DFT results

formula	symmetry	system	theory	remark	ionization potential [eV]	experiment
(110)-oriented rubidium fluorosilicate surface	Fm-3m	t_film = 12.2 Å	PBE	-	7.96	-
(100)-oriented ordered Ga0.8Al0.2P surface	Imm2	t_film = 5.8 Å	PBE	-	5.48	-
SrF2	Pnma	(001) surface, 7.4 Å film	PBEsol	-	7.54	SrF2 (Fm-3m): ionisation energy 10.96 eV (printed as work function, counted from valence band top)
tungsten trisulfide	P4/ncc	2D sheet, 2 layers thick	HSE06@PBE	-	5.94	-
wurtzite CdTe	P63mc	(10-10) surface, 12.1 Å film	PBEsol	-	5.37	CdTe (F-43m): ionisation energy 5.8 eV
(11-20)-oriented Al3As2Sb surface	P3m1	t_film = 8.3 Å	HSE06@PBE	-	5.45	-
β-Si3N4	P63/m	(0001) surface, 7.3 Å film	PBE+D3	-	5.77	-
(110)-oriented alpha-copper indium diselenide surface	-	t_film = 8.2 Å	HSE06	-	5.69	CuInSe2 (I-42d): ionisation energy 5.65 eV (single crystal, (011) face, photoelectron spectroscopy)
1T-SnSSe	-	2D sheet, 2 layers thick	r2SCAN+D3(BJ)	doubtful	6.66	-
tungsten disulfide	-	neutral W-site vacancy in a sheet, 36 atoms/cell	HSE06@PBE	-	6.11	-
(100)-oriented In2GaP3 surface	Imm2	t_film = 6.1 Å	PBEsol	-	5.25	-
(111)-oriented antifluorite potassium telluride surface	-	t_film = 14.3 Å	r2SCAN	-	3.65	-
(11-20)-oriented ordered Ga0.5Al0.5N surface	P3m1	t_film = 4.7 Å	HSE06@PBE	-	6.32	-
ilmenite CdTiO3	R-3	(10-11) surface, 8.7 Å film	r2SCAN	-	6.34	-
Cs2Se	Pnma	(001) surface, 10.7 Å film	LDA	-	3.01	-
(100)-oriented ordered PbSe0.6Te0.4 surface	C2/m	t_film = 19.1 Å	PBEsol	-	4.72	-
(001)-oriented monoclinic hafnia surface	-	t_film = 5.3 Å	HSE06@PBE	-	8.32	-
orthorhombic GeS	Pnma	sheet, 4 layers	LDA	-	4.84	GeS (orthorhombic (GeS-type, Pnma)): ionisation energy 5.7 eV (photoemission)
SnGe4Si	P3m1	(11-20) surface, 6.1 Å film, hydrogen-capped	PBE	-	4.75	-
Sn3Se2S4	P-1	2D sheet, thickness 1 layer	PBE+D3(BJ)	-	6.44	-
(11-20)-oriented ordered Hg0.5Zn0.5Se0.5Te0.5 surface	P3m1	t_film = 8.6 Å	HSE06+D3(BJ)	-	5.97	-
BiSbSe3	R3m	sheet, 2 layers	LDA	doubtful	5.54	-
(11-20)-oriented gray arsenic surface	-	t_film = 13.3 Å	vdW-DF2	doubtful: the k-points may have missed a band edge, or a crossing of bands	4.94	-
lakargiite (calcium zirconate)	-	(100) facet, t_film = 5.8 Å	LDA	-	5.60	-
Mg3BrCl5	-	2D sheet	PBEsol	-	7.87	-
LaCuOSe	P4/nmm	(100) surface, 6.0 Å film	HSE06	-	3.88	-
(100)-oriented KLaTiO4 surface	P4/nmm	t_film = 9.5 Å	PBEsol	-	4.52	-
SnGe	R-3m	(11-20) surface, 8.8 Å film, hydrogen-capped	r2SCAN	-	4.66	-
(11-20)-oriented ordered Mg2Si0.5Ge0.5 surface	R-3m	t_film = 9.0 Å	PBEsol	-	3.87	-
HfTiS2Se2	Pm	sheet, 3 layers	r2SCAN+rVV10	-	5.67	-
Sb2Se2Te	-	2D sheet	WC	-	5.64	-
(010)-oriented ordered Sc0.6In0.2Al0.2N surface	Imm2	t_film = 6.7 Å	vdW-DF	-	3.93	-